{"compound": "CoCl2", "space_group": "Pnnm", "method": "HSE", "computed band gap [eV]": 3.81, "experimental value": "CoCl2 (R-3m): optical gap 3.35 eV (single crystal, charge-transfer absorption edge)"}
{"compound": "In₅CuTe₈", "space_group": "P-42m, #111", "method": "HSE", "computed least direct gap [eV]": 1.09, "experimental value": "In5CuTe8 (alloy, I-42m): band gap 0.94 eV (UV-vis absorption)"}
{"compound": "VLiPO₄", "space_group": "Cmcm, #63", "method": "r2SCAN+U", "computed band gap [eV]": 3.37}
{"compound": "Fe7Pt2Ga", "space_group": "Cmmm", "method": "r²SCAN", "magnetic moment [μB per atom]": 2.05}
{"compound": "GdIrSnH2", "space_group": "P63/mmc", "method": "r²SCAN", "formation energy [eV per atom]": -0.63}
{"compound": "AlCuTi₂B₆", "space_group": "Pmmm, #47", "system": "ISPIN = 1", "method": "r²SCAN", "shear modulus [GPa]": 166, "Young's modulus [GPa]": 397}
{"compound": "MnSrSbAs", "space_group": "Imm2, #44", "method": "r²SCAN", "computed band gap [eV]": 0.00}
{"compound": "Si₅As₃H", "space_group": "P-3m1, #164", "method": "r2SCAN+rVV10", "magnetic moment [μB per atom]": 0.00}
{"compound": "Ti₃MnS₆", "space_group": "R-3, #148", "method": "r2SCAN+rVV10", "largest atomic moment [μB]": 4.00, "magnetisation [T]": 0.21, "size of the spin polarisation at Fermi level [%]": 58, "lead of parallel spins over the best other order [meV per magnetic atom]": 5}
{"compound": "BaCo2O3(CO3)", "space_group": "P1", "method": "r2SCAN+U", "formation energy [eV per atom]": -1.79}
{"compound": "HgAu2Se2", "space_group": "Cmce", "method": "r2SCAN+rVV10", "magnetic moment [μB per atom]": 0.00}
{"compound": "MnRbSbSe₃", "space_group": "Cmc2₁, #36", "method": "HSE", "computed band gap [eV]": 1.16}